DFT results

Cu₂Gd₂S₅ in P4₂/m / PBEsol+U+SOC / density of states within about 0.4 eV of the Fermi level: 0.305 states/eV per atom / largest spin moment on one atom: 6.823 μB / largest orbital moment on one atom, in size: 0.008 μB
Ti6NbAl5 in Cmmm / rVV10 / density of states within about 0.4 eV of the Fermi level: 0.898 states/eV per atom
B₆VW₄ in Cmmm, same cell size and shape as Ta₄VB₆ / GGA-PBEsol / density of states within about 0.4 eV of the Fermi level: 0.439 states/eV per atom
BrFe₃O₈Pb₄ in P4/mmm, under 3 GPa / r²SCAN / density of states within about 0.4 eV of the Fermi level: 0.174 states/eV per atom / spin polarisation near the Fermi level: -64.11 % / largest spin moment on one atom: 4.085 μB; vs experiment: BrFe3O8Pb4 (P4/mmm) at ambient pressure: ordered moment = 4.01 μB (for Fe, 10 K, neutron powder diffraction)
B₂Mn₅ in C2/c / HSE06 / density of states within about 0.4 eV of the Fermi level: 0.310 states/eV per atom / spin polarisation near the Fermi level: -32.48 % / largest spin moment on one atom: 3.798 μB
C₂GaV₃ in P6₃/mmc / r²SCAN / density of states within about 0.4 eV of the Fermi level: 0.507 states/eV per atom
HgMn₆Te₇ in I4̄m2, same cell size and shape as HgZn₆Te₇ / GGA-PBEsol / density of states within about 0.4 eV of the Fermi level: 0.657 states/eV per atom / spin polarisation near the Fermi level: -49.43 % / largest spin moment on one atom: 4.146 μB
AlCu₄InS₆ in Cm, +2% axial strain in the [001] direction / LDA / density of states within about 0.4 eV of the Fermi level: 0.513 states/eV per atom
CrOsRu₄Ta₆ in Immm, under 3 GPa / r²SCAN / density of states within about 0.4 eV of the Fermi level: 0.815 states/eV per atom
SnTe₂ in Pa3̄ / r2SCAN+rVV10 (remark: doubtful) / density of states within about 0.4 eV of the Fermi level: 0.527 states/eV per atom
KLa₂MnO₅ in Immm, parallel spins / AM05 / density of states within about 0.4 eV of the Fermi level: 0.191 states/eV per atom / spin polarisation near the Fermi level: 85.80 % / largest spin moment on one atom: 3.601 μB
N₅OV₆ in I4/mmm / optB86b-vdW / density of states within about 0.4 eV of the Fermi level: 0.755 states/eV per atom
Au₃NbPd₄ in I4/mmm / GGA-PBEsol / density of states within about 0.4 eV of the Fermi level: 0.569 states/eV per atom
Ba₄BiNiO₈ in Cmmm, +3% axial strain in the [001] direction / r²SCAN / density of states within about 0.4 eV of the Fermi level: 0.156 states/eV per atom / energy relative to the unstrained cell: 6.326 meV/atom / uniaxial stress, positive in tension: 4.372 GPa
Co₈MoNb₂W in P3m1 / BEEF-vdW (remark: doubtful: a missing or small moment may come from starting with too little spin, or none) / density of states within about 0.4 eV of the Fermi level: 1.624 states/eV per atom
Ni₃Pt in I4/mmm, spin-restricted / LDA (VWN) / density of states within about 0.4 eV of the Fermi level: 2.065 states/eV per atom